[r2SCAN+rVV10] LaAsTe (Pnma): ΔH_f = -1.52 eV atom⁻¹
[r2SCAN+rVV10] Sr₃Cu₂AuAs₃ (Cmcm): average volume per atom = 22.8 Å3/atom
[hybrid DFT (HSE06)] B₇Se₃ (C2/m): computed bandgap energy = 2.02 eV
[DFT (r2SCAN)] Lu2MgBi3 (P63/mcm): average volume per atom = 29.9 Å3/atom
[r2SCAN+U] BaCrSi₂O₆ (P4/mmm): ΔH_f = -2.99 eV atom⁻¹
[r2SCANh] PbBi₂O₄Br₂ (I4/mmm): computed bandgap energy = 0.95 eV
[DD-r2SCANH with spin-orbit coupling] RbCa2BrF4 (P4mm): difference between the lowest direct and fundamental band gaps (E_dir − E_g) in DD-r2SCANH = 0.05 eV
[DFT (r2SCAN)] K₂CaSnO₄ (P2/m): crystal density = 4.19 g/cm^3, decomposition energy ΔE_d (compound minus competing phases) = -3 meV atom⁻¹
[hybrid DFT (HSE06)] KBaBi (F-43m): computed bandgap energy = 1.23 eV
[DD-RSH-CAM with spin-orbit coupling] NaLi₂Sb (Fm-3m): computed E_g^dir − E_g (DD-RSH-CAM) = 1.23 eV
[PBEsol against the same mixture] Ba₃SrCuO₅ (Cmcm), compare: mixture: ΔE vs. competing-phase mixture (PBEsol) = 47 meV atom⁻¹
[r2SCAN+rVV10] PtI₂ (R-3): ΔH_f = -0.08 eV atom⁻¹; vs measured: PtI2 (phase not stated): formation enthalpy = -17 kJ/mol (298.15 K)
[DFT (r2SCAN)] PtGaAl (I4/mmm): ΔH_f = -0.70 eV atom⁻¹
[DFT-PBE] antiperovskite Sr3PbO (Pm-3m): crystal density = 5.73 g/cm^3, decomposition energy ΔE_d (compound minus competing phases) = -36 meV atom⁻¹, cohesive energy E_c = 3.63 eV atom⁻¹, electronic DOS g(E_F) = 0.01 per eV per atom
[DFT-PBE] Cd₃TeO₆ (P2₁/c): crystal density = 7.10 g/cm^3, decomposition energy ΔE_d (compound minus competing phases) = -96 meV atom⁻¹, cohesive energy E_c = 3.41 eV atom⁻¹
[r2SCAN+U] Cr₇O₁₂ (P1): ΔH_f = -2.16 eV atom⁻¹
[r2SCAN+rVV10] NaTl₃Be₂F₈ (P-3m1): crystal density = 6.49 g/cm^3, decomposition energy ΔE_d (compound minus competing phases) = -4 meV atom⁻¹, cohesive energy E_c = 4.46 eV atom⁻¹
[r2SCAN+U] LiFeO₂ (I-42d): crystal density = 3.58 g/cm^3; vs measured: LiFeO2 (cubic, Fm-3m): density = 4.368 g/cm³ (single crystal)
[r2SCAN+rVV10] PdReCl₆ (P-1): largest atomic magnetic moment = 1.53 Bohr magnetons, saturation magnetization = 0.00 T, energy change from FM to the most stable non-FM ordering = -42.5 meV per magnetic atom
[DFT (r2SCAN)] NaCo₃CrS₅ (R-3m): net magnetization = 0.00 μ_B/atom
[r2SCAN+U] Ca₅Mn₂O₇ (R-3m): average volume per atom = 12.9 Å3/atom
[DFT (r2SCAN)] NaMnSi2O6 (C2/c): ΔH_f = -2.67 eV atom⁻¹
[DFT (r2SCAN)] SrCo₂Ge₂ (I4/mmm): ΔH_f = -0.36 eV atom⁻¹
[DFT-PBE] YCl₃ (C2/m): average volume per atom = 36.1 Å3/atom; vs measured: volume = 31.05 Å³/atom (diffraction)